Task: estimate the DFT (PBEsol) result for Cs2MoOCl5 (I4mm).
Answer: atomic volume 29 A^3/atom

Q: What does DFT (PBEsol) give for ordered SnTe0.25Se0.75 (Pm-3m)?
A: The atomic volume is 27 A^3/atom.

Q: What does rVV10 give for SnPtS2Se2 (Cm)?
A: The atomic volume is 23 A^3/atom.

Q: What does r2SCAN meta-GGA give for NiPt2Zr3Ge3 (Imm2)?
A: The atomic volume is 19 A^3/atom.

Q: What does HSE06 hybrid DFT give for SrBa3PBr5 (Imm2)?
A: The atomic volume is 38 A^3/atom.

Q: What does HSE06 hybrid DFT give for Na3BrI2 (I4/mmm)?
A: The atomic volume is 32 A^3/atom.

Q: What does r2SCAN meta-GGA give for HgCu2GeS3Te (Cm)?
A: The atomic volume is 22 A^3/atom.

Q: What does r2SCAN meta-GGA give for NiHfSi3 (Cmmm)?
A: The atomic volume is 15 A^3/atom.

Q: What does PET-OMat-S (machine-learned potential) give for AgLiSc2Se4 (Ima2)?
A: The atomic volume is 22 A^3/atom.

Task: estimate the r2SCAN+rVV10 result for Ru3TiSc2Si3 (Amm2).
Answer: atomic volume 15 A^3/atom

Q: What does EAM (force field) give for AlCu2 (P-3m1)?
A: The atomic volume is 11 A^3/atom.

Task: estimate the PET-OMat-S (machine-learned potential) result for CoFe6 (R-3m).
Answer: atomic volume 11 A^3/atom

Task: estimate the DFT (PBEsol) result for AlInO2 (I4mm).
Answer: atomic volume 15 A^3/atom

Q: What does DFT (PBEsol) give for Ti4SiC2 (Cmcm)?
A: The atomic volume is 12 A^3/atom.

As measured, InAgTe2 (I-42d) has a volume of 33.02 Å³/atom (diffraction).
Q: What does r2SCAN meta-GGA give for chalcopyrite InAgTe2?
A: The atomic volume is 34 A^3/atom.

Task: estimate the HSE06 hybrid DFT result for Zn5S4Se (I-4).
Answer: atomic volume 21 A^3/atom

Q: What does MACE-MPA-0 (machine-learned potential) give for Co3Fe4 (I4/mmm)?
A: The atomic volume is 12 A^3/atom.

Task: estimate the DFT-LDA result for Ga4Ti2Ca (I4/mmm).
Answer: atomic volume 17 A^3/atom

Q: What does r2SCAN meta-GGA give for RhAg5Au3 (Imm2)?
A: The atomic volume is 17 A^3/atom.

Task: estimate the HISS result for Cs2Ca2H2ClF3 (Fmmm).
Answer: atomic volume 21 A^3/atom

Experimentally, MoZnO4 (P-1) has a volume of 14.27 Å³/atom (diffraction).
Task: estimate the r2SCAN meta-GGA result for beta-MoZnO4.
Answer: atomic volume 11 A^3/atom

Q: What does DFT (PBEsol) give for Zr2Hf3CN4 (I4mm)?
A: The atomic volume is 12 A^3/atom.

Task: estimate the DFT (PBEsol) result for FeSc2Mg (P4/mmm).
Answer: atomic volume 19 A^3/atom

Q: What does HSE06 hybrid DFT give for HgCd3MgSeTe4 (Cm)?
A: The atomic volume is 34 A^3/atom.

Q: What does MACE-MPA-0 (machine-learned potential) give for Y4S3O4 (Amm2)?
A: The atomic volume is 17 A^3/atom.

Task: estimate the DFT (PBEsol) result for VFe4S4 (I4/m).
Answer: atomic volume 13 A^3/atom

Q: What does PET-OMAD-S (machine-learned potential) give for Al3Pd2IrY3 (P-62m)?
A: The atomic volume is 19 A^3/atom.

Task: estimate the PET-OMat-S (machine-learned potential) result for RhTi2 (I4/mmm).
Answer: atomic volume 15 A^3/atom

Task: estimate the DFT (PBEsol) result for Al8NiTa2Nb (Fmmm).
Answer: atomic volume 15 A^3/atom

Q: What does PET-OMat-S (machine-learned potential) give for Ga2Rh4La3 (C2/m)?
A: The atomic volume is 22 A^3/atom.

Q: What does DFT (PBEsol) give for Cu4Ag2Ni (Cm)?
A: The atomic volume is 13 A^3/atom.

Task: estimate the r2SCAN meta-GGA result for AlFeMn (P4/nmm) (remark: doubtful).
Answer: atomic volume 13 A^3/atom